First-principles data

When beta-HfMo2O8 (space group C2/c, no. 15) (-1% (001) biaxial strain) is calculated with HSE06 hybrid DFT, the calculated electronic band gap is 4.4 eV.
When 1T-TaTe2 (space group P-3m1) is calculated with r2SCAN meta-GGA, the near-Fermi-level density of states (DOS, window half-width ≈ 0.2 eV) is 0.580 states/eV per atom and the ⟨vF⟩ is 5.151 10⁵ m/s.
We ran DFT (PBEsol) on Mg2 Pt3 Zn3 (space group Amm2, no. 38) (remark: without LO-TO splitting) and found that its highest phonon wavenumber at q = 0 (without LO–TO splitting) is 347 cm⁻¹.
When Re3 S5 Te1 (space group Cm, no. 8) is calculated with rev-vdW-DF2, the ΔHf is -0.4 eV/atom.
When TiZrTaSe6 (space group P3m1) (-0.75% biaxial strain in the (0001) plane) is calculated with r2SCAN+rVV10, the lattice strain Δd/d0 of the (0001) planes is 0.407 %.
When In1 Pd1 Pt1 Ti1 (space group F-43m, no. 216) is calculated with HISS+SOC, the near-Fermi-level density of states (DOS, window half-width ≈ 0.2 eV) is 0.522 states/eV per atom and the ⟨vF⟩ is 4.305 10⁵ m/s.
We ran vdW-DF3-opt1 on S4 V5 (space group I4/m, no. 87) and found that its average volume per atom is 14 Å3/atom. When it is measured, the volume is 14.47 Å³/atom (diffraction).
We ran r2SCAN+SOC on Ag2 Hg1 Se4 Si1 (space group I-42m, no. 121) (remark: doubtful: it includes the strain energy of another functional's geometry) and found that its ΔHf is -0.3 eV/atom.
We ran DFT (PBEsol) on Cr1 F6 Y1 (space group Fm-3m, no. 225) and found that its polycrystalline Poisson's ratio ν (Hill average) is 0.316, its speed of sound (longitudinal, polycrystalline) is 6.845 km s⁻¹, its shear sound speed (polycrystalline) is 3.550 km s⁻¹ and its Debye temperature ΘD from the average sound velocity is 462.8 K.
When Al3 Y1 Zn2 (space group P6/mmm, no. 191) is calculated with DFT (PBEsol), the c-axis resistivity–mean free path product is 10.27 10⁻¹⁶ Ω m².
When Pb2 S1 Se2 Sn2 Te1 (space group Cm, no. 8) is calculated with DFT-LDA (remark: doubtful: it includes the strain energy of another functional's geometry), the ΔHf is -0.4 eV/atom.
We ran HSE06 hybrid DFT on Mg1 Se5 Sn4 (space group C2/m, no. 12) (fixed MgPb4Se5 cell) and found that its calculated electronic band gap is 0.5 eV.